Task: estimate the r2SCAN meta-GGA result for the (011) surface of YWSbO6 (space group P212121).
Answer: surface energy 0.46 J/m2

Q: What does r2SCAN+rVV10 give for alpha-Y2Si2O7?
A: The density is 4.30 g/cm³, the energy above competing phases is 51 meV/atom and the cohesive energy is 6.98 eV/atom.
In experiments on it, the density is 4.18 g/cm³ (α, theoretical (X-ray) density).

Q: What does r2SCAN meta-GGA give for TaVAuC (tantalum vanadium gold carbide) (space group P-3m1, trigonal)?
A: The volume is 13.7 Å³/atom.

Task: estimate the DFT (PBEsol) result for Ta3IrGe2C (space group Fd-3m, cubic).
Answer: density 14.96 g/cm³, energy above competing phases 31 meV/atom and states at Fermi level 0.42 per eV per atom

Task: estimate the r2SCAN meta-GGA result for the (210) surface of PdSb2 (space group Pa-3).
Answer: surface energy 0.81 J/m2

Task: estimate the HSE06 hybrid DFT result for Mn2HfO6 (manganese hafnium oxide) (space group P-31m, trigonal).
Answer: theoretical band gap 3.63 eV

Task: estimate the r2SCANh result for Ag8InAl6MoF32 (space group P-1, triclinic) (remark: the magnetic order is undecided).
Answer: net moment 0.06 μB/atom

Q: What does r2SCAN+rVV10 give for CdZn2Sn3N6 (space group I-42d)?
A: The energy of formation is -0.06 eV/atom.

Task: estimate the r2SCAN meta-GGA result for LiCu2MgAlTe4 (space group Pnma, orthorhombic).
Answer: bulk modulus 43 GPa

Q: What does r2SCAN+U give for K2TiCl4 (potassium titanium chloride) (space group C2/c, monoclinic)?
A: The energy of formation is -2.08 eV/atom.

Q: What does r2SCAN+rVV10 give for Ra2Pt intermetallic (space group P-3m1, trigonal)?
A: The energy of formation is -0.59 eV/atom.

Task: estimate the r2SCAN+rVV10 result for Lu5Se6S2 (space group P4332, cubic).
Answer: shear modulus 26 GPa and Young's modulus 64 GPa

Task: estimate the HSEsol result for YInNHS2 (space group R-3m, rhombohedral).
Answer: theoretical least direct gap 3.57 eV, theoretical band gap with spin-orbit coupling 3.05 eV, density 4.35 g/cm³ and energy above competing phases 71 meV/atom

Q: What does r2SCAN meta-GGA give for K2ReO4 (potassium rhenium oxide) (space group I4/mmm, tetragonal)?
A: The energy of formation is -1.93 eV/atom.

Task: estimate the r2SCAN meta-GGA result for Na6SbAsO6 (space group Fmm2, orthorhombic).
Answer: shear modulus 32 GPa and Young's modulus 78 GPa

Task: estimate the r2SCAN meta-GGA result for L21 Fe2ZrSi(110) (no spin).
Answer: surface energy 2.38 J/m2

Q: What does r2SCAN+U give for the (100) surface of Mn2CrSbO6 (space group P21/c)?
A: The surface energy is 1.32 J/m2.

Task: estimate the r2SCAN meta-GGA result for the (331) surface of FeIr2Be (space group Fm-3m).
Answer: work function 4.96 eV

Task: estimate the r2SCAN+D4 result for Fr3SbTe3 (space group R3m, rhombohedral).
Answer: shear modulus 6 GPa and Young's modulus 16 GPa

Task: estimate the r2SCAN meta-GGA result for MnFeB2 (space group Pmc21).
Answer: theoretical band gap 0.00 eV

Q: What does r2SCAN meta-GGA give for CeHfO2N (space group Pna21, orthorhombic)?
A: The largest atomic moment is 0.91 μB, the magnetisation is 0.00 T and the lead of parallel spins over the best other order is -3 meV per magnetic atom.

Task: estimate the r2SCAN+rVV10 result for K2CuVSe4 (potassium copper vanadium selenide) (space group Fddd, orthorhombic).
Answer: volume 26.7 Å³/atom
When it is measured, the volume is 27.39 Å³/atom (293 K, diffraction).

Task: estimate the r2SCAN meta-GGA result for TiGeSi10N16 (space group Pm, monoclinic).
Answer: theoretical band gap with spin-orbit coupling 2.51 eV

Q: What does r2SCAN meta-GGA give for Ti3Sn7O20 (titanium tin oxide) (space group Cmmm, orthorhombic)?
A: The net moment is 0.00 μB/atom.

Task: estimate the r2SCAN meta-GGA result for LuMn26Co27 intermetallic (space group Pm-3m, cubic).
Answer: density 8.42 g/cm³, energy above competing phases 89 meV/atom, cohesive energy 4.10 eV/atom and states at Fermi level 0.76 per eV per atom

Task: estimate the r2SCAN meta-GGA result for the (102) surface of Sc3TaFe8 (space group P-4m2).
Answer: surface energy 2.35 J/m2

Q: What does r2SCAN meta-GGA give for CsCa3SiAs (space group P-421m, tetragonal)?
A: The volume is 33.8 Å³/atom.

Task: estimate the r2SCAN+rVV10 result for Na4CuAgSb2 (space group Pmma).
Answer: net moment 0.00 μB/atom

Task: estimate the r2SCAN meta-GGA result for A15 Nb3Ge.
Answer: volume 17.0 Å³/atom
Measurements on it find a volume of 17.25 Å³/atom (diffraction).

Task: estimate the PBE0 result for Ba7Ca8Ni(O2)16 (space group P1, triclinic).
Answer: net moment 0.00 μB/atom

Q: What does r2SCAN meta-GGA give for Co5Al3 intermetallic (space group Cmmm, orthorhombic)?
A: The theoretical band gap is 0.00 eV.

Q: What does r2SCAN meta-GGA give for Sc3V2C4 (scandium vanadium carbide) (space group R-3m, rhombohedral)?
A: The net moment is 0.00 μB/atom.